Simulation summary

1T-PdSe2 (P-3m1), -1% uniaxial strain along [0001]
functional: DFT (r2SCAN)
remark: without LO-TO splitting
highest Γ-point phonon frequency: 230 cm^-1
expt.: unstrained PdSe2 (orthorhombic puckered pentagonal layered, Pbca): highest zone-centre phonon = 271.5 cm⁻¹ (300 K, Raman)

RbSiH2 (C2)
functional: mBEEF
atomic volume: 25.4 Å3/atom

Ba2SeH2 (I4/mmm, No. 139)
functional: BEEF-vdW
remark: without LO-TO splitting
highest Γ-point phonon frequency: 833 cm^-1

A15 V3Ir (Pm-3n), +3.6% biaxial strain in the (111) plane, other dimensions held
functional: DFT (PBEsol)
frequency of the lowest Γ-point optical mode (negative values denote imaginary frequencies): 123.0 cm^-1